Within r2SCAN+rVV10, C₆O₃N₆ [P2₁, No. 4] is found to have a bulk modulus B of 11 GPa.
orthorhombic cadmium stannate was studied in HSE, where its maximum directional lattice thermal conductivity κ_lat at T = 300 K (BTE with HSE06 force constants) equals 8.07 W/(m K).
Cr₂TcS₄ [C2/m, No. 12] was studied in r²SCAN, where its mean atomic volume equals 16.1 Å3/atom.
CuGaAl₄Se₈ [P4̄, No. 81] was studied in r²SCAN (remark: with a line 96% as strong at 313 cm⁻¹), where its frequency of the most intense infrared-active mode equals 336 cm⁻¹.
Sc4As3Se [Cmmm] was studied in r²SCAN, where its mean atomic volume equals 20.4 Å3/atom.
InAsSe [P1̄, No. 2] was studied in r2SCAN+rVV10, where its mean atomic volume equals 27.4 Å3/atom.
Experiment gives InP (F-43m) an electronic permittivity of 9.61 (300 K). Within B3LYP, cubic indium phosphide [F4̄3m, No. 216] is found to have an electronic contribution to the dielectric constant of 9.81, a minimum optical phonon frequency at q = 0 of 288 cm⁻¹ and a maximum zone-center phonon frequency with LO-TO splitting of 332 cm⁻¹.
MgHg2ZnSe4 [I-4] was studied in r2SCAN+rVV10, where its mean atomic volume equals 26.4 Å3/atom.
Within r2SCAN+rVV10, Sb₂Te₂S [R3̄m, No. 166] is found to have a lattice contribution to the c-axis thermal conductivity at 300 K from Boltzmann transport theory at the r2SCAN level of 0.55 W/(m K), a Λ at κ_cum/κ_L = 0.5 (r2SCAN phonon BTE, 300 K) of 16.0 nm, a direction-averaged phonon thermal conductivity of the isotopically pure crystal at 300 K from the Boltzmann transport equation with r2SCAN of 1.58 W/(m K) and a four-phonon scattering rate of heat-carrying phonons normalized to their total rate at 300 K (Boltzmann equation, r2SCAN functional) of 13.6 %.
Within r²SCAN, Ca2Ir3O8 [R-3m] is found to have a mean atomic volume of 13.0 Å3/atom.
When Li3VO4 (Pmn21) is measured, the highest zone-centre phonon is 884 cm⁻¹ (powder, infrared absorption). βII-lithium orthovanadate was studied in r²SCAN, where its highest Γ-point phonon frequency without LO–TO splitting equals 852 cm⁻¹, its wavenumber of the most intense Raman band in the 700–1400 cm⁻¹ region equals 842 cm⁻¹, its Raman scattering efficiency of the strongest peak in the 700–1400 cm⁻¹ range equals 146.9 10⁻⁹ per cm and steradian, its Raman area ratio A_peak/A_total (strongest peak within 700–1400 cm⁻¹ over full spectrum) equals 43 % and its total Raman scattering efficiency in the 700–1400 cm⁻¹ range (excluding LO modes) equals 192.9 10⁻⁹ per cm and steradian.
Zn₂GeSiAs₄ [I4̄, No. 82] was studied in G0W0 from r2SCAN (with r2SCAN's spin-orbit coupling added), where its calculated smallest direct gap from G0W0 with spin-orbit coupling equals 1.49 eV and its calculated difference between the direct and fundamental band gaps (G0W0+SOC) equals 0.07 eV.
Sr2LaSi4 [Immm] was studied in phonons alone in r2SCAN, at 300 K, where its electron MFP at 300 K (r²SCAN, incl. SOC correction if any) equals 3.9 nm and its phonon contribution to the electrical resistivity at 300 K equals 67.63 μΩ·cm.
Within r²SCAN, Ag₈In(411) [I4/mmm, No. 139] is found to have a specific surface energy of 0.95 J m-2.
LaYAl₄(110) [F4̄3m, No. 216] was studied in r²SCAN, where its specific surface energy equals 1.21 J m-2.
Within r2SCAN+rVV10, the (101) surface of LiSrN [P42/mmc] is found to have an ionisation energy of 2.09 eV.
Within r²SCAN, Ag₆Pb₃ZnFe₂S₁₂(001) [I4̄, No. 82] is found to have a specific surface energy of 0.36 J m-2.
TbBr [R-3m] was studied in r2SCAN+D4 (remark: 4f moments left out), where its net spin moment equals 0.00 Bohr magnetons per atom.
Within r²SCAN, the (100) surface of Ca2Zn2Si3 [Cmcm] is found to have a specific surface energy of 0.92 J m-2.
TmMn₆Sn₆(0001) [P6/mmm, No. 191] was studied in r²SCAN, where its specific surface energy equals 0.83 J m-2.
Ag₂GaBO₄ [I4̄, No. 82] was studied in AMSET without the carriers' screening of phonons (r2SCAN's bands fitted to HSE06's, with spin-orbit coupling), where its AMSET electron drift mobility at T = 600 K equals 22 cm² V⁻¹ s⁻¹, its AMSET-calculated power factor (PF) at 600 K, maximised over electron concentration equals 2.3 μW/(cm K²), its Seebeck coefficient calculated with AMSET at 600 K and an electron concentration of 10¹⁹ cm⁻³ equals -237 uV/K, its maximum figure of merit zT under electron doping at 600 K using an assumed lattice thermal conductivity equals 0.12, its AMSET-calculated n-type mobility at 600 K along the axis with the second-highest mobility equals 22 cm² V⁻¹ s⁻¹ and its intrinsic electron–polar-phonon scattering rate at 600 K equals 214.2 per ps.
When AgGaTe2 (I-42d) is measured, the band gap is 1.36 eV and the band gap is 1.35 eV (chalcopyrite). AgGaTe2 [I-42d] was studied in QSGW with the vertex, where its quasiparticle band gap from QSGW including vertex corrections equals 1.52 eV and its lowest direct QP bandgap (QSGW incl. vertex correction) equals 1.52 eV.
Within r²SCAN, the (01-11) surface of Ba3CaIr2O9 [P-3m1] is found to have a specific surface energy of 1.16 J m-2.
In experiments on Ba2MnTe3 (Pnma), the volume is 36.36 Å³/atom (diffraction). Within r²SCAN, Ba2MnTe3 [Pnma] is found to have a mean atomic volume of 37.2 Å3/atom.